Simulation summary

Within PET-OMAD-S (machine-learned potential), chalcopyrite zinc germanium arsenide is found to have a maximum zone-centre phonon frequency ω$_{max}$ of the modelled cell of 266.1 1/cm.

MgLaAuAl (space group F-43m) was studied in PBE, where its electronic density of states near the Fermi level (within about 0.4 eV) equals 0.429 states/eV per atom.

Within PBE, the (11$\bar{2}$0) face of tantalum phosphide (TaP) (space group P$\bar{6}$m2) (9.9 Å film) is found to have an E$_{vac}$ − E$_{F}$ of 4.19 eV.

The (11$\bar{2}$0) face of Cd$_{2}$SSe (space group R3m) (8.6 Å film) was studied in HSE06@PBE, where its calculated E$_{g}$ (direct) equals 2.259 eV.

TiSiC2 (space group P63mc) was studied in MACE-MPA-0 (machine-learned potential), where its volume equals 11.9 Å3/atom.

Within PBEsol, the (110) face of rock-salt cesium chloride (22.5 Å film) is found to have an ionization potential of 5.48 eV. Experiment gives CsCl (Pm-3m) an ionisation energy of 7.71 eV (photoelectric threshold).

Within PBE, a (100) surface slab of TiPt (about 9 Å thick, with Pd for the outermost Pt) is found to have an E$_{vac}$ − E$_{F}$ of 4.25 eV.

The (010) face of Pb$_{2}$Si (space group Imm2) (20.8 Å film) was studied in PBE (remark: doubtful: the cells may differ in a second way, such as a distortion that only some of them made, so their differences needn't come from the stated change), where its average nearest-neighbor distance ⟨d$_{NN}$⟩ equals 2.765 Å, its geometric slab thickness excluding atomic radii equals 15.97 Å and its minimum nearest-neighbour distance equals 2.358 Å.

Within HSE06+D3(BJ)-ATM, neutral indium on the scandium site (site 2 of 3) in InSc$_{3}$N$_{4}$ (space group Pmm2) (32-atom cell) is found to have a calculated largest eigenvalue gap in the neighborhood of the Fermi level of 2.336 eV and a calculated HOMO-LUMO gap of 2.336 eV.

The (100) face of ZrCuSiP (space group P4/nmm) (3.6 Å film) was studied in PBEsol, where its average nearest-neighbor distance ⟨d$_{NN}$⟩ equals 2.364 Å, its geometric slab thickness excluding atomic radii equals 2.775 Å and its minimum nearest-neighbour distance equals 2.265 Å.

Within PBEsol, the (110) face of MnAuZn$_{2}$ (space group P4/mmm) (5.9 Å film) is found to have an E$_{vac}$ − E$_{F}$ of 4.59 eV.

A neutral native scandium interstitial in ScAlN$_{2}$ (space group P3m1) (36-atom cell) was studied in PBEsol0, where its calculated largest eigenvalue gap in the neighborhood of the Fermi level equals 2.125 eV, its calculated HOMO-LUMO gap equals 1.244 eV, its net spin magnetization integrated over the cell equals 1 μB and its maximum atom-resolved spin moment equals 0.221 μB.

Within MACE-MPA-0 (machine-learned potential), CaLi$_{2}$ (space group I4/mmm) is found to have a formation energy per atom of 0.01 eV per atom. In experiments on CaLi2 (P63/mmc), the formation enthalpy is -8.701 kJ/mol, or -0.03006 eV/atom (solution calorimetry in liquid Sn).

Ga$_{5}$AlN$_{6}$ (space group R3) was studied in PET-OMat-S (machine-learned potential), where its formation energy per atom equals -0.68 eV per atom.

Within PBE0@PBE, a 2D sheet of InGaS$_{2}$ (space group R3m) (1 layer) is found to have a calculated E$_{g}$ of 3.51 eV.

Within PET-OMat-S (machine-learned potential), neutral tellurium on the bismuth site in bismuth oxytelluride (Bi$_{2}$O$_{2}$Te) (space group I4/mmm) (25-atom cell, from the pure elements) is found to have an energy of formation of 1.66 eV.

Gallium substituting for cadmium in CaCdSSe (space group Pmm2) (25% Ga) was studied in HSE06, where its calculated largest eigenvalue gap in the neighborhood of the Fermi level equals 1.737 eV and its calculated HOMO-LUMO gap equals 0.000 eV.

The (11$\bar{2}$0) face of MgTiNi$_{2}$Bi$_{2}$ (space group R3m) (6.4 Å film) was studied in PBEsol, where its E$_{vac}$ − E$_{F}$ equals 4.27 eV.

Within LDA, HfWN$_{2}$ (space group P$\bar{6}$m2) is found to have a cell length a of 2.900 Å, a cell parameter along the c axis of 5.802 Å, a volumetric mass density of 15.34 g/cm3, an average nearest-neighbor distance ⟨d$_{NN}$⟩ of 2.175 Å and a mean interatomic distance between nitrogen and its 6 nearest neighbouring atoms of 2.217 Å.

The (11-20) surface of LiGaTe2 (space group R3m) (6.6 Å film) was studied in SevenNet-l3i5 (machine-learned potential), where its surface formation energy equals 0.16 J/m^2.

Within PBEsol, a neutral magnesium monovacancy (site 3 of 3) in MgZnO$_{2}$ (space group P3m1) (36-atom cell) is found to have an average outward relaxation of the first-neighbor shell around the defect of 0.294 Å and a largest host-atom relaxation distance of 0.594 Å.

The (010) face of TaW$_{2}$Mo (space group Cmm2) (11.3 Å film) was studied in PBE (remark: doubtful: it includes the strain energy of another functional's geometry), where its surface formation energy equals 2.91 J/m^2.

A 2D sheet of WSSe was studied in HSE06, where its calculated largest eigenvalue gap in the neighborhood of the Fermi level equals 2.131 eV and its calculated HOMO-LUMO gap equals 2.131 eV.

Within PBE, the (010) surface of YSc2N3 (space group Immm) (9.4 Å film) is found to have an electron affinity (EA) of 3.16 eV.

InAlO$_{3}$ (space group Cm) was studied in PBEsol, where its volumetric mass density equals 5.675 g/cm3, its average nearest-neighbor distance ⟨d$_{NN}$⟩ equals 1.898 Å, its cell length a equals 12.04 Å, its unit cell dimension b equals 3.137 Å, its cell parameter along the c axis equals 5.915 Å and its cell angle beta (conventional cell) equals 96.01 degrees.

A 2D sheet of WMoSe$_{4}$ was studied in r²SCAN+rVV10, where its electron affinity (EA) equals 3.87 eV.

Within PBE, PdPt$_{3}$Ge$_{2}$Si$_{2}$ (space group Cc) is found to have a mean interatomic distance between palladium and its 6 nearest neighbouring atoms of 2.584 Å and a mean interatomic distance between platinum and its 6 nearest neighbouring atoms of 2.573 Å.

Al4GaInN6 (space group Cm) was studied in PET-MAD-S 1.6 (machine-learned potential), where its G$_{H}$ equals 109.5 GPa, its Young's modulus (Voigt–Reuss–Hill average) equals 275.4 GPa, its maximum zone-centre phonon frequency ω$_{max}$ of the modelled cell equals 776.8 1/cm and its enthalpy of mixing ΔH$_{mix}$ from the Cm end members GaAl$_{2}$N$_{3}$ and InAl$_{2}$N$_{3}$ equals 15.43 meV per atom.

Within r²SCAN, the (11$\bar{2}$0) face of KSrCO$_{3}$F (space group P$\bar{6}$m2) (7.8 Å film) is found to have an average nearest-neighbor distance ⟨d$_{NN}$⟩ of 1.824 Å, a geometric slab thickness excluding atomic radii of 7.394 Å and a minimum nearest-neighbour distance of 1.261 Å.

Within PBEsol, the (10-10) surface of w-BN (space group P63mc) (8.8 Å film) (remark: doubtful: it includes the strain energy of another functional's geometry) is found to have a surface formation energy of 2.49 J/m^2.

Within PBE, a neutral Al vacancy (next to 3 As and 1 Sb) in Al3PAsSb (space group P3m1) (24-atom cell) (remark: doubtful) is found to have a net spin magnetization integrated over the cell of 0.305 μB and a maximum atom-resolved spin moment of 0.017 μB.

Within PBEsol, a neutral antimony monovacancy (next to 1 Se and 5 Te) in a sheet of Sb$_{4}$SeTe$_{5}$ (20-atom cell, from the pure elements) (remark: doubtful) is found to have an energy of formation of 1.61 eV.